C6H4N4S (Pbcn): theory against experiment

Volume
- measured: 11.43 Å³/atom (123 K, diffraction)
- calculated, r2SCAN+rVV10: 10.91 Å³/atom